DFT results

Q: What does SevenNet-l3i5 (machine-learned potential) give for hexagonal Li₄SrCS (P6̄m2, No. 187)?
A: The lowest optical phonon frequency at Γ (imaginary shown as negative) is 35.70 cm-1.

Q: What does rev-vdW-DF2 give for orthorhombic CuBiTeCl₂ (Cmcm, No. 63)?
A: The mean atomic volume is 25.6 Å^3/atom.

Q: What does vdW-DF2 give for monoclinic In₂YAlN₄ (Cm, No. 8)?
A: The electron effective mass m* is 0.16 mₑ.

Q: What does DFT-r2SCAN give for Zn3Bi2 (Pn-3m) (at 1.5 GPa) (remark: doubtful)?
A: The density of states within about 0.2 eV of the Fermi energy is 0.250 states/eV per atom.

Q: What does DFT-r2SCAN give for a nanosheet of MoSnSe₄?
A: The density of states within about 0.2 eV of the Fermi energy is 0.568 states/eV per atom.

Q: What does EAM (force field) give for cubic TiW (Pm3̄m, No. 221) (+0.5% isotropic strain within the (001) plane)?
A: The lowest optical phonon frequency at Γ (imaginary shown as negative) is 247.2 cm-1.

Experimentally, YPtSb (F-43m) has a band gap of 0.16 eV (high-temperature resistivity).
Q: What does GW (G0W0 from PBE) give for YPtSb (F-43m)?
A: The computed E_gap is 0.45 eV.

Q: What does DFT-PBEsol give for W6GaAl (Pm-3)?
A: The mean atomic volume is 15.2 Å^3/atom.

Task: estimate the DFT (LDA) result for a nanosheet of WMoS₄ (strained +2% along both in-plane axes).
Answer: E_strained − E_unstrained 12.63 meV/atom and average in-plane stress σ_2D (+ tensile, − compressive) 3.413 N/m

Q: What does PET-OMat-S (machine-learned potential) give for Al4N3P (P3m1)?
A: The mean atomic volume is 12.6 Å^3/atom.

Task: estimate the PET-OMAD-S (machine-learned potential) result for orthorhombic Ag₂InGaTe₄ (Ama2, No. 40) (-1% isotropic strain within the (001) plane).
Answer: E_strained − E_unstrained 0.780 meV/atom and average in-plane stress (tensile positive) -0.389 GPa

Task: estimate the DFT-PBEsol result for trigonal SrGaGeH (P3m1, No. 156) (-2% isotropic strain within the (101̄0) plane).
Answer: lowest optical phonon frequency at Γ (imaginary shown as negative) 123.9 cm-1